First-principles data

DFT-PBEsol run on TaMoN2 [P63/mmc] finished: elastic stiffness c33 = 832.2 GPa, elastic stiffness c44 = 286.3 GPa, Poisson's ratio ν_H in the Hill approximation = 0.211, polycrystalline longitudinal elastic wave velocity v_l = 7.618 km/s, aggregate shear-wave velocity V_S = 4.612 km/s, Debye characteristic temperature from elastic data = 699.1 K
DFT-PBEsol run on niobium gallium carbide MAX phase finished: ρ = 7.836 g/cm3, average distance from each atom to its closest neighbor = 2.329 angstrom, unit-cell edge length a = 3.118 angstrom, c-axis lattice parameter = 13.47 angstrom, mean bond length between the Nb site and its 3 nearest neighbours = 2.170 angstrom; vs experiment: density = 7.73 g/cm³, a = 3.13, c = 13.56 Å (powder)
TPSS run on magnesium aluminate spinel [Fd-3m], -3% (001) biaxial strain finished: theoretical E_g = 5.6 eV
GFN1-xTB (tight binding) run on c-boron phosphide, pressure: 2 GPa finished: atomic volume = 12 Å³ per atom; vs experiment: BP (F-43m) at ambient pressure: volume = 11.68 Å³/atom (diffraction)
DFT-PBEsol run on fcc iridium, +3.6% axial strain along [001] at fixed cross-section finished: average distance from each atom to its closest neighbor = 2.708 angstrom, distance from iridium to the closest atom in its first coordination shell = 2.708 angstrom, maximum first-shell Ir–neighbour separation r_max = 2.758 angstrom
DFT-PBEsol run on LiInO2 [I41/amd] finished: formation energy = -1.8 eV atom⁻¹
DFT (r2SCAN) run on hexagonal cesium antimonide [P63/mmc] finished: electron effective mass m* = 0.21 m_0
AM05 run on tetragonal TlCd [P4/mmm] finished: DOS within ~0.4 eV of E_F = 0.420 states/eV per atom
MACE-MPA-0 (machine-learned potential) run on cubic Mo3Ag [Pm-3m] finished: Voigt–Reuss–Hill shear modulus = 50.56 GPa, aggregate Young's modulus Y (VRH) = 141.8 GPa, elastic stiffness c11 = 269.4 GPa, elastic stiffness c12 = 226.2 GPa, elastic stiffness c44 = 88.32 GPa, Poisson's ratio ν_H in the Hill approximation = 0.402
PET-OMat-S (machine-learned potential) run on rhombohedral Ta2Mo3 [R-3m] finished: atomic volume = 17 Å³ per atom
DFT-PBE run on Mg2Si [Fm-3m] finished: Poisson's ratio ν_H in the Hill approximation = 0.171, polycrystalline longitudinal elastic wave velocity v_l = 7.622 km/s, aggregate shear-wave velocity V_S = 4.803 km/s, Debye characteristic temperature from elastic data = 566.3 K; vs experiment: Poisson's ratio = 0.18, Debye temperature = 570 K (from elastic constants, resonant ultrasound)
DFT (r2SCAN) run on rock-salt ScSb [Fm-3m], at 6 GPa finished: DOS within ~0.2 eV of E_F = 0.147 states/eV per atom, ħω_p (directional average) = 3.006 eV, orientationally averaged ρλ figure of merit = 41.43 10⁻¹⁶ Ω m²
DFT-PBEsol run on half-Heusler LiZnAs [F-43m] finished: unit-cell edge length a = 5.888 angstrom, ρ = 4.792 g/cm3, average distance from each atom to its closest neighbor = 2.549 angstrom, distance from zinc to the closest atom in its first coordination shell = 2.549 angstrom, maximum first-shell Zn–neighbour separation r_max = 2.549 angstrom; vs experiment: a = 5.94 Å (powder), density = 4.58 g/cm³ (zincblende)
DFT-PBEsol run on cubic indium phosphide [F-43m], uniaxial strain ∥ [001]: +0.75% finished: lowest zone-centre optic mode frequency (negative when imaginary) = 294.2 cm-1, direction-averaged lattice contribution to the thermal conductivity at 300 K = 63.12 W/(m·K), in-plane (⊥ c) lattice thermal conductivity at 300 K = 62.10 W/(m·K), lattice thermal conductivity parallel to c (300 K) = 65.17 W/(m·K), isotopically pure lattice thermal conductivity κ_pure at 300 K, averaged over x, y and z = 63.77 W/(m·K); vs experiment: unstrained InP (F-43m): thermal conductivity = 68 W/(m K) (300 K, handbook value); unstrained InP (cubic, F-43m): thermal conductivity = 68 W/(m K) (300 K); unstrained InP (zincblende, F-43m): thermal conductivity = 0.7 W/(cm K), or 70 W/(m K) (300 K)
RPBE+D3 run on zinc-blende ZnS [F-43m], +4.5% shear strain between [001] and [110] finished: theoretical E_g = 2.2 eV; vs experiment: unstrained ZnS (sphalerite, F-43m): band gap = 3.6 eV
GLLB-SC run on trigonal ScAlN2 [P3m1], at the lattice parameters of GaAlN2 finished: electron effective mass m* = 0.85 m_0